Computed values

r2SCAN predicts that the monoclinic CdSnGe2O6 (001) surface (C2/c) (slab thickness = 10.5 Å) has a calculated lowest direct band-gap energy E_dir of 1.974 eV.
r2SCAN predicts that the hexagonal KBaSb (11-20) surface (P63/mmc) (slab thickness = 8.9 Å) has a calculated lowest direct band-gap energy E_dir of 0.499 eV.
mBEEF gives the rhombohedral Li4ZnN2 (11-20) surface (R-3m) (slab thickness = 9.0 Å) a calculated lowest direct band-gap energy E_dir of 1.683 eV.
HSEsol predicts that the (11-20) surface of TlCdSbCl6 (P312) (3.4 Å film) has a calculated lowest direct band-gap energy E_dir of 3.161 eV.
HSE06 predicts that the trigonal BeZn2Se2Te (11-20) surface (P3m1) (slab thickness = 4.0 Å) has a calculated lowest direct band-gap energy E_dir of 3.619 eV.
HSE06+D3 gives a sheet of WMo2SSe5 (Cm) (1 layer) a calculated lowest direct band-gap energy E_dir of 2.084 eV.
r2SCAN gives the rhombohedral KAcSeTe (11-20) surface (R3m) (slab thickness = 9.3 Å) a calculated lowest direct band-gap energy E_dir of 2.491 eV.
HSE06 predicts that orthorhombic Ag2SnSeTe2 (Cmc21) has a calculated lowest direct band-gap energy E_dir of 0.605 eV.
HSE06 gives the rhombohedral CaHgBr2 (11-20) surface (R-3m) (slab thickness = 10.4 Å) a calculated lowest direct band-gap energy E_dir of 3.612 eV.
HISS predicts that the (010) surface of Ge5Si (P21/m) (8.0 Å film, hydrogen-capped) has a calculated lowest direct band-gap energy E_dir of 2.063 eV.
LDA predicts that Au2BrI (P42cm) has a calculated lowest direct band-gap energy E_dir of 1.363 eV.
HISS gives the (010) surface of RbTlCdSe2 (C2/m) (4.4 Å film) a calculated lowest direct band-gap energy E_dir of 2.948 eV.
LDA gives a sheet of InSbS (C2/m) (4 layers) a calculated lowest direct band-gap energy E_dir of 1.168 eV.
HSE12s gives the orthorhombic BaYAgSe3 (110) surface (Cmcm) (slab thickness = 12.1 Å) a calculated lowest direct band-gap energy E_dir of 2.539 eV.
HSE06 gives the (11-20) surface of CsCdTlCl6 (P312) (6.8 Å film) a calculated lowest direct band-gap energy E_dir of 3.587 eV.
HSE06 predicts that orthorhombic Cd2HgSe2Te (Imm2) has a calculated lowest direct band-gap energy E_dir of 0.709 eV.
HSEsol gives the tetragonal AgCuIn2Se4 (100) surface (I-42m) (slab thickness = 8.9 Å) a calculated lowest direct band-gap energy E_dir of 1.051 eV. In the lab, AgCuIn2Se4 (alloy, I-42d) shows a band gap of 1.09 eV (film, 300 K, optical transmission).
HSE06 predicts that a (001) film of NaSbS2 (thickness t ≈ 11 Å) has a calculated lowest direct band-gap energy E_dir of 0.892 eV.
HISS gives a sheet of rhombohedral GeP (R-3m) (number of layers: 4) a calculated lowest direct band-gap energy E_dir of 2.268 eV. As measured, bulk GeP (C2/m) has a band gap of 0.9 eV.
EV93 predicts that RbSr2TaO5 (Immm) has a calculated lowest direct band-gap energy E_dir of 3.772 eV.
HSE06 gives the (110) surface of Cs2NaScH6 (Fm-3m) (12.5 Å film) a calculated lowest direct band-gap energy E_dir of 4.031 eV.
LDA gives the orthorhombic CdHgOSe (100) surface (Pca21) (slab thickness = 13.4 Å) a calculated lowest direct band-gap energy E_dir of 0.320 eV.
PBEsol predicts that the tetragonal Na5BrI4 (100) surface (I4/mmm) (slab thickness = 9.0 Å) has a calculated lowest direct band-gap energy E_dir of 3.201 eV.
r2SCAN gives the orthorhombic KCN (001) surface (Pmmn) (slab thickness = 21.1 Å) a calculated lowest direct band-gap energy E_dir of 5.319 eV.